Simulation summary

With HSE06, we obtain for a C dopant on a N site (next to 3 Mg and 1 Sn) in magnesium tin nitride (R3m, #160) (site fraction 1/14) (remark: doubtful: the moment doesn't fit the electron count, so bands are partly filled on this k-mesh) a calculated widest gap in the density of states around E_F of 0.679 eV, a calculated energy separation between the highest filled and lowest empty states of 0.000 eV, a total magnetic moment per cell of 1.25 μB and a largest atomic spin magnetic moment of 0.478 μB. When undoped MgSnN2 (alloy, Fm-3m) is measured, the band gap is 2.3 eV.

Calculations on the Sn₃C₂Ge (112̄0) surface (P3m1, #156) (5.7 Å slab) with PBE (remark: doubtful: it includes the strain energy of another functional's geometry) yield a surface energy σ of 0.34 J/m².

With r2SCAN+SOC, we obtain for the WMo₂C₃ (112̄0) surface (P6̄m2, #187) (7.2 Å slab) (remark: doubtful: it includes the strain energy of another functional's geometry) a surface energy σ of 3.77 J/m².

Calculations on the (11-20) surface of TlBiSeTe (R3m) (6.5 Å film) with PBEsol yield a ⟨d_NN⟩ of 2.835 Å, a slab thickness between the outermost nuclei of 4.494 Å and a shortest interatomic distance d_min of 2.778 Å.

With PBE, we obtain for Te₇Se₂ (P1, #1) a mean Se–neighbor distance (2 nearest neighbors) of 2.678 Å.

With PBE, we obtain for a sheet of ZnHgTi2O4Cl4 (remark: doubtful) an ionization energy of 7.52 eV.

With HSE06, we obtain for AgCrTe2 (R3m) a largest atomic spin magnetic moment of 3.317 μB.

With TPSS, we obtain for ZrCl3 (P63/mcm) (remark: doubtful) a D(E) averaged from about 0.4 eV below to about 0.4 eV above E_F of 0.262 states/eV per atom.

Calculations on PdPb2 (I4/mcm) with SCAN yield a D(E) averaged from about 0.4 eV below to about 0.4 eV above E_F of 0.455 states/eV per atom.

Calculations on CsRbNa₂Be₂F₈ (P3, #143) with PET-MAD-S 1.6 (machine-learned potential) yield a heat of formation of -3.27 eV per atom.

Calculations on the (010) surface of InGaN2 (Pmc21) (17.7 Å film) with PBEsol yield an ionization energy of 5.19 eV.

Calculations on a neutral N monovacancy (next to 3 Ti and 3 Zr) in Zr₂Ti₂CN₃ (R3m, #160) (relative to the pure elements, supercell of 32 atoms) with r2SCAN yield an energy of formation of 3.21 eV.